Calculated properties

formula	symmetry	system	functional	remark	E_f [eV atom⁻¹]	experiment
rock-salt TiN	Fm-3m	-	DFT (PBEsol)	-	-2.0	formation enthalpy = -336 kJ/mol (NaCl type, 298 K)
Li3NiB3O7	P-1, triclinic	-	PBE+U	-	-2.5	-
AuHg3	P63/mmc	-	SevenNet-l3i5 (machine-learned potential)	doubtful: it includes the strain energy of another functional's geometry	0.1	-
1T-ZrTe2	P-3m1	-	DFT-LDA	-	-0.9	formation enthalpy = -294.1 kJ/mol, or -1.016 eV/atom (powder, 298.15 K, fluorine combustion calorimetry)
BaSrTiSnO6	P4mm, tetragonal	-	DFT (PBEsol)	-	-2.8	-
Sr2ZrHfO6	P4/mmm, tetragonal	-	PW91	doubtful: it includes the strain energy of another functional's geometry	-3.5	-
TaMoSSe3	P3m1, trigonal	-	DFT-LDA	doubtful: it includes the strain energy of another functional's geometry	-0.8	-
Ir2PtRuSi4	Pm, monoclinic	-	vdW-DF-C09	-	-0.7	-
germanium nitride	I-43d, cubic	-	DFT (PBE)	doubtful: it includes the strain energy of another functional's geometry	0.1	Ge3N4 (phase not stated): formation enthalpy = -68.2 kJ/mol (298 K)
ScRu2	P63/mmc	-	SCAN	-	-0.5	-
Cs2PbGeI6	Fm-3m, cubic	-	DFT (PBEsol)	-	-1.1	-
Mg3ZnS4	Pm-3m, cubic	-	DFT-LDA	-	-1.3	-
LiYAgP2	Pmmm, orthorhombic	-	vdW-DF-cx	-	-0.7	-
Mg3HgSTe3	Pmm2, orthorhombic	-	r²SCAN+SOC	doubtful: it includes the strain energy of another functional's geometry	-0.9	-
NbSiC2	P3m1, trigonal	-	SevenNet-0 (machine-learned potential)	-	-0.1	-
Cd5Zn5S2Te8	Cm, monoclinic	-	MACE-MPA-0 (machine-learned potential)	-	-0.5	-
WCS	C2/m, monoclinic	-	DFT (r2SCAN)	-	0.3	-
Hf3ZrNb2N6	P-3m1, trigonal	-	DFT (PBEsol)	-	-1.7	-
ScGa2AlO6	R3, rhombohedral	R3 order with 54% unlike pairs	revPBE	doubtful: it includes the strain energy of another functional's geometry	-2.3	-
HfVO4	I-4m2	spins ferromagnetic	LAK	doubtful: it includes the strain energy of another functional's geometry	-3.2	-
Mg2PCl	P-6m2, hexagonal	-	PET-MAD-S 1.6 (machine-learned potential)	-	-1.1	-
HfTa5C6	P-3m1, trigonal	-	DFT (PBE)	doubtful: it includes the strain energy of another functional's geometry	-0.8	-
bismuth antimonide	P4/mmm, tetragonal	started as P4/mmm	DFT (r2SCAN)	-	0.1	-
SnCl3	P-31m, trigonal	-	rVV10	doubtful: it includes the strain energy of another functional's geometry	-1.0	-
LaSbN2Br2	Pmm2	-	PBE+D4	-	-0.6	-
Ni8SiGe7	Pm, monoclinic	-	DFT-LDA	doubtful: it includes the strain energy of another functional's geometry	-0.3	-
Au2VO3	C2/c, monoclinic	-	PBE+U	-	-1.3	-
ScIn2GaO6	R3	-	DFT (r2SCAN)	doubtful: it includes the strain energy of another functional's geometry	-2.4	-
Hg3PSb	Pmm2, orthorhombic	-	PBEsol+D3(BJ)	doubtful: it includes the strain energy of another functional's geometry	0.3	-
AlSb	F-43m	-	rSCAN	doubtful: it includes the strain energy of another functional's geometry	-0.3	formation enthalpy = -50.2 kJ/mol (zincblende, 300 K)
InAl2As2Sb	P3m1	-	PET-OMat-S (machine-learned potential)	-	-0.3	-
Sn2Se3S	R-3m	-	DFT (PBEsol)	-	-0.4	-